Simulation summary

r2SCAN gives EuTcH8 (space group C2/m) a largest atomic moment of 6.68 μB, a magnetisation of 0.97 T and a lead of parallel spins over the best other order of 1 meV per magnetic atom.
HSE06 predicts that CoCrO3 (space group Pnma) has a band gap by HSE06 of 0.00 eV.
PBE gives Ce2ScCo6 (space group P-3m1) (spin-restricted) a formation energy of -0.3 eV/atom.
r2SCAN+D4 predicts that P3N4H2Br7 (space group Cm) has a volume of 24 Å³/atom.
Measurements on LaTiO3 (orthorhombically distorted perovskite, Pnma) find an ordered moment of 0.46 μB (for Ti, neutron scattering). Measurements on LaTiO3 (phase not stated) find a saturation moment per atom of 0.0014 μB (4.2 K, weak ferromagnet). r2SCAN predicts that lanthanum titanium trioxide (LaTiO3) (space group R-3c) has a largest atomic moment of 0.62 μB, a magnetisation of 0.19 T, a size of the spin polarisation at Fermi level of 100 % and a lead of parallel spins over the best other order of 5 meV per magnetic atom.
r2SCAN+rVV10 gives KSr2I4Br (space group I4/mcm) a formation energy of -2.0 eV/atom.
HSE06 gives Ag2SrSiSe4 (space group I-42m) a net magnetic moment of 0.0 μB/atom.
HSE06 gives Rb3Cu3As2 (space group R-3m) a net magnetic moment of 0.0 μB/atom.
G0W0 from r2SCAN gives LiRhTiO4 (space group Imma) (start: r²SCAN) a least direct gap by G0W0 from r2SCAN of 2.56 eV and an excess of the least direct gap over the band gap by G0W0 from r2SCAN of 0.00 eV.
PBE gives rubidium hexafluorobismuthate (RbBiF6) (space group R-3) a calculated least direct gap of 2.91 eV.
HSE06 predicts that vaterite calcium carbonate (Ama2 model) has a calculated least direct gap of 7.04 eV.
r2SCAN gives Fe5O5(OH)3 (space group Cm) a net magnetic moment of 0.8 μB/atom.
r2SCAN gives TmMoO4Cl (space group C2/m) a density of 5.19 g/cm³ and an energy above competing phases of -25 meV/atom.
r2SCAN gives CsAu2TaSe4 (space group P2) a net magnetic moment of 0.0 μB/atom.
Experimentally, LuAuGe (P63mc) has a volume of 19.68 Å³/atom (diffraction). LDA predicts that LuAuGe (space group F-43m) (compare: structure) has a volume in LDA of 20.78 Å³ per atom and a formation energy in LDA of -0.765 eV per atom.
spin-polarised G0W0 from HSE06 gives O3-type sodium chromium disulfide (start: HSE06) a margin from the conduction edge up to the lowest empty d level by G0W0 from HSE06 of 0.00 eV.
r2SCAN+rVV10 gives Cs2AcBr5 (space group Cmcm) a net magnetic moment of 0.0 μB/atom.
r2SCAN predicts that lanthanum copper oxysulfide (LaCuOS) (space group P4/nmm) has an electronic permittivity by r2SCAN of 6.67.
r2SCAN predicts that W2NiB2 (space group I4/mmm) has a density of 13.13 g/cm³, an energy above competing phases of 340 meV/atom, a cohesive energy of 6.71 eV/atom and a states at Fermi level of 0.25 per eV per atom.
r2SCAN+rVV10 predicts that CsAgHg2I6 (space group P1) (spin-restricted) has a volume of 41 Å³/atom.
r2SCAN predicts that La2Pt5Si3 (space group Ibam) has a density of 11.93 g/cm³, an energy above competing phases of 25 meV/atom, a cohesive energy of 6.18 eV/atom and a states at Fermi level of 0.36 per eV per atom.
HSE06 predicts that SrAlPbH (space group P3m1) has a formation energy of -0.4 eV/atom.
r2SCAN, contact part gives α-iron(III) fluoride (element: Fe) a contact hyperfine field at Fe of 35.8 T.
r2SCAN predicts that NaCr3O8 (space group C2/m) has a net magnetic moment of 0.0 μB/atom.
r2SCAN predicts that MgFeAs (space group Pnma) has a largest atomic moment of 2.78 μB, a magnetisation of 0.00 T, a size of the spin polarisation at Fermi level of 0.0 % and a lead of parallel spins over the best other order of -37.1 meV per magnetic atom.
r2SCAN+rVV10 gives CaCd2S3 (space group P-3m1) a density of 4.78 g/cm³, an energy above competing phases of 40 meV/atom and a cohesive energy of 3.66 eV/atom.
r2SCAN predicts that Pb2MgIrO6 (space group C2/m) has a calculated band gap of 0.0 eV.
r2SCAN+rVV10 gives Mn2(SO4)3 (space group R3) a net magnetic moment of 0.1 μB/atom.
r2SCAN+rVV10 gives LiYTe2 (space group P-421m) a density of 4.88 g/cm³ and a cohesive energy of 4.23 eV/atom.
PBE predicts that Ba2SbH (space group I-42d) has a formation energy of -0.7 eV/atom.
PBE predicts that CuSe3S6 (space group C2) has a net magnetic moment of 0.0 μB/atom.
a learned potential, which relaxed it where DFT didn't predicts that ZrOsH6 (space group R-3m) has a volume, as a learned potential alone relaxes it of 7.14 Å³ per atom, a formation energy, as a learned potential alone relaxes it of -0.052 eV per atom and an energy above rivals, as a learned potential alone relaxes it of 180 meV per atom.